Calculated properties

Within HSE06, hexagonal AlB2N3 (P63mc, no. 186) is found to have a calculated Eg^dir of 6.702 eV. Experiment gives unstrained BeSe (zincblende, F-43m) a smallest direct gap of 5.5 eV (direct gap at zone centre). BeSe (P4/nmm) (+1% uniaxial strain along [100], other dimensions held) was studied in HSE06+D3, where its calculated Eg^dir equals 3.562 eV, its energy relative to the unstrained structure equals 0.667 meV atom⁻¹ and its stress along the uniaxial loading direction (positive for tension) equals 1.293 GPa. Within GLLB-SC, tetragonal indium gallium aluminum phosphide (InGaAl2P4) (P-42m, no. 111) is found to have a calculated Eg^dir of 2.524 eV. Experiment gives BaTiO3 (P4mm) a smallest direct gap of 3.05 eV (298 K, optical absorption). Within LDA, rhombohedral barium titanate (R3m, no. 160) is found to have a calculated Eg^dir of 2.827 eV. rhombohedral CoIr3Sb4Te4 (R3, no. 146) (ε_biax = -1.2% in the (0001) plane) was studied in SCAN+rVV10, where its calculated Eg^dir equals 0.852 eV. Within PBEsol, SrCaSSe (R3m) is found to have a calculated Eg^dir of 2.702 eV. Within r2SCAN+rVV10, monoclinic scandium indium nitride (Sc2InN3) (P21/m, no. 11) is found to have a calculated Eg^dir of 1.696 eV. Within GW (G0W0 from r2SCAN), tetragonal ordered LiCl0.5I0.5 (I-42d, no. 122) (ε_biax = +1.5% in the (001) plane) is found to have a calculated Eg^dir of 6.947 eV. Sc3GaAl2N6 (P-3m1) was studied in PBEsol, where its calculated Eg^dir equals 1.875 eV. monoclinic Ga3In2P4Sb (Cm, no. 8) (lattice parameters set to Ga3In2As4Sb values) was studied in HSE06, where its calculated Eg^dir equals 0.734 eV. Within HSE06, rhombohedral AlAs2B4P3 (R3m, no. 160) is found to have a calculated Eg^dir of 2.493 eV. In experiments on IrSbTi (F-43m) at ambient pressure, the smallest direct gap is 2.4 eV (powder, diffuse reflectance). half-Heusler IrSbTi (at 2 gigapascals) was studied in HISS, where its calculated Eg^dir equals 2.879 eV. tetragonal GeLi2PbS4 (I-42m, no. 121) was studied in HSE06, where its calculated Eg^dir equals 3.130 eV. tetragonal rubidium silver calcium hydride (RbAgCaH4) (I4mm, no. 107) was studied in HSE06, where its calculated Eg^dir equals 3.138 eV. Within HSE06, SnPbSeTe (Pmm2) is found to have a calculated Eg^dir of 0.648 eV. Within r2SCAN+D4, trigonal GaHKP (P3m1, no. 156) is found to have a calculated Eg^dir of 2.398 eV. Within mBJ, Ba2LaNbO6 (C2/m) (+2% uniaxial strain along [100], other dimensions held) is found to have a calculated Eg^dir of 4.103 eV. Within evGW0@PBEsol, monoclinic HfS5SeSn2 (Cm, no. 8) (-3% [001] uniaxial strain) is found to have a calculated Eg^dir of 1.729 eV. In the lab, AgGaSe2 (I-42d) shows a band gap of 1.83 eV. chalcopyrite silver gallium selenide was studied in HSE06, where its calculated Eg^dir equals 1.420 eV. sodalite-type Mg4N12P6S was studied in HSE06, where its calculated Eg^dir equals 6.452 eV. Within HSE06, cubic barium lutetium gold oxide (Ba2LuAuO6) (Fm-3m, no. 225) is found to have a calculated Eg^dir of 3.100 eV. monoclinic As2BeIn2P2Sn (C2, no. 5) (at 3 gigapascals) was studied in LDA, where its calculated Eg^dir equals 0.650 eV. Within HSE06+D3(BJ), P2Se (P21/m) (+1.5% biaxial strain in the (001) plane) is found to have a calculated Eg^dir of 0.795 eV, an energy relative to the unstrained structure of 4.052 meV atom⁻¹ and an avg. in-plane stress (+ = tension) of 2.205 GPa. monoclinic AlIn3P3Sb (Cm, no. 8) was studied in HLE16, where its calculated Eg^dir equals 0.500 eV.